First-principles data

When Mn₂SeTe (P3m1, No. 156) is calculated with DFT (PBEsol) (remark: not the ground state), the atomic volume is 27.4 Å³ per atom. We ran DFT (r2SCAN) on CsCo₂Se₂ (I4/mmm, No. 139) and found that its average DOS within approximately ±0.2 eV of the Fermi level is 0.561 states/eV per atom, its spin polarization near E_F is -66.38 % and its maximum spin magnetic moment on a single atom is 2.236 μ_B. In experiments on it, the ordered moment is 0.772 μB (single crystal, for Co, 10 K, single-crystal neutron diffraction). We ran DFT (r2SCAN) on YNi₂TaO₆ (R3, No. 146) and found that its θ_D from elastic constants is 464.8 K. When TaAs₂PO₁₀ (Fmmm, No. 69) (P = 8 GPa) is calculated with HSE06@PBE, the theoretical min. direct gap is 3.170 eV.